Crystal; Symmetry; System; observed; Functional; Remark; Magnetic moment per atom [μB per atom]
CeScSi; I4/mmm; -; -; GGA-PBEsol; -; 0.34
CuMn2MoO6; R3; -; -; optB88-vdW; -; 0.69
ZrCo2Ge; Immm; -; -; HISS; -; 0.56
F6Li2MoNa; R-3; under uniaxial strain of +3% in the [0001] direction; -; TASK; -; 0.30
Al2FeIn; I4/mmm; -; -; DFT-LDA; -; 0.01
Ag2AuCoO4; Pm; lattice fixed to that of Na2AuCoO4; -; HSE; -; 0.00
SmNi2P2; Fmmm; +2% biaxial strain in the (001) plane; -; HSE03; -; 0.00
VPd7; Fm-3m; -; -; HSE; -; 0.14
BaMnSO; P21/m; +2% biaxial strain in the (010) plane, other dimensions held; -; AK13; -; 0.00
N3V2Zr; P4/mmm; -; -; r2SCAN+rVV10; -; 0.57
D03 Fe3Si; -; under uniaxial strain of -2.4% in the [001] direction; unstrained Fe3Si (D0_3 (AlFe3 type), Fm-3m): saturation moment per atom 1.21 μB (6.5 K); HISS; -; 2.08
Br3Mo; R-3c; -; -; BLYP; "not the ground state; doubtful: a missing or small moment may come from starting with too little spin, or none"; 0.00
CrRuVZr; P4mm; lattice fixed to that of TaZrCrRu; -; OFR2; doubtful; 0.16
CuNbNi2; P4/mmm; lattice fixed to that of NbIr2Cu; -; MGGAC; -; 0.51
Hf4PtCo; P4/mmm; -; -; GGA-PBEsol; -; 0.08
stranskiite (As2CuO8Zn2); -; -; -; rev-vdW-DF2+U; -; 0.08
FeIn2Mn; P4/mmm; -; -; MS-PBEl; -; 1.46
Na2TiCrTe4; P2/m; -; -; GGA-PBEsol; -; 0.50
Ba2ErO6P; Fm-3m; under uniaxial strain of +1.6% in the [110] direction; -; OFR2; -; 0.30
BaFeO3; Pm-3m; biaxial ε∥ = -0.75%, (001) plane; unstrained BaFeO3 (cubic perovskite, Pm-3m): saturation moment per atom 0.7 μB (powder, in a saturating field, magnetisation); PBEsol+SOC; -; 0.69
Cr2MnSe4; P-1; biaxial ε∥ = -1%, (001) plane; -; GGA-PBEsol; -; 0.00
Ba2TiMnO6; Fm-3m; -; -; GGA-PBEsol; not the ground state; 0.30
antiperovskite Mn4N; -; under uniaxial strain of +0.5% in the [001] direction; unstrained Mn4N (ε, Pm-3m): saturation moment per atom 0.234 μB (77 K); DFT-LDA; -; 2.18
Ba4Ge4MnZn3; I-42m; -; -; GGA-PBEsol; -; 0.37
MnP2V3; I4mm; -; -; LAK; -; 0.68
Ag5Rh; P4/mmm; -; -; TM; -; 0.11
Mn2Pb2S3Te; Pm; -; -; GGA-PBEsol; not the ground state; 1.25
CrMgO2; P4/mmm; -; -; DFT-LDA; not the ground state; 0.91
Fe5Co3; R32; -; -; r²SCAN; -; 2.39
Cs2NaMoF6; Fm-3m; -; -; mBEEF; -; 0.30
Cr3FeW2; Amm2; -; -; MS1; -; 0.36
BaMnSi; P4/nmm; -; -; rSCAN; -; 1.23